MnAgBr2 in R3m / PBEsol / volume: 24.4 Å^3/atom
PbO in Fm-3m / vdW-DF-cx / volume: 17.8 Å^3/atom [expt.: PbO (P4/nmm): volume 19.84 Å³/atom (diffraction)]
BaPbTi2O6 in Pmm2, -0.8% biaxial strain in the (010) plane / PBEsol / volume: 12.5 Å^3/atom
wurtzite ZnS / PBEsol / volume: 19.2 Å^3/atom [expt.: volume 19.81 Å³/atom (diffraction)]
NbBi in I41md, +1.6% biaxial strain in the (001) plane / PET-MAD-S 1.6 (machine-learned potential) / volume: 23.5 Å^3/atom
NbGe2 in I4/mmm / r2SCAN / volume: 16.3 Å^3/atom
cubic RbZnF3, +1% biaxial strain in the (111) plane / PBE / volume: 14.9 Å^3/atom [expt.: unstrained RbZnF3 (P63/mmc): volume 14.50 Å³/atom (diffraction)]
InGaPAs in R3m, -0.5% biaxial strain in the (0001) plane / GFN1-xTB (tight binding) / volume: 24.3 Å^3/atom
NaPdNi2Sb2 in Cmmm / PBE / volume: 19.2 Å^3/atom
Mo5RuAl2 in P-4m2 / SevenNet-0 (machine-learned potential) / volume: 15.3 Å^3/atom
Br2Cl3F3 in Cm, -3.6% uniaxial strain along [010] / PBE+D3(BJ) / volume: 21.3 Å^3/atom
Cu2Mn2AsSb in P21/m, -3% uniaxial strain along [100] / PBE / volume: 16.0 Å^3/atom
Ge2Si in P3m1, +0.75% uniaxial strain along [11-20] / Tersoff (force field) / volume: 21.8 Å^3/atom
CdZnGa4O8 in C2/m / PBE / volume: 11.3 Å^3/atom
InAl5N6 in Cm / r2SCAN / volume: 11.2 Å^3/atom
cubic Cs3Sb in Fm-3m, +2.4% uniaxial strain along [110] / PBEsol / volume: 46.7 Å^3/atom
Mg2CdZnO4 in R3m / PBE / volume: 10.7 Å^3/atom
Bi2Mn4O9 in Pbam / PBE+U / volume: 14.2 Å^3/atom
CuLaC2O6 in R-3 / SevenNet-0 (machine-learned potential) / volume: 12.1 Å^3/atom
Sr2TiRuO6 in P4/mbm, -1% biaxial strain in the (001) plane / PBE / volume: 12.1 Å^3/atom
o-HfO2 in Pca21 / LAK / volume: 11.3 Å^3/atom [expt.: HfO2 (P21/c): volume 11.53 Å³/atom (diffraction)]
Fe3AlO6 in R3, +1.6% uniaxial strain along [0001] / PBE / volume: 9.9 Å^3/atom
La2TiGaO6 in P4/mmm / PET-OMat-S (machine-learned potential) / volume: 12.2 Å^3/atom
AlCu in P-1 / PBE / volume: 14.2 Å^3/atom [expt.: AlCu (C2/m): volume 14.03 Å³/atom (diffraction)]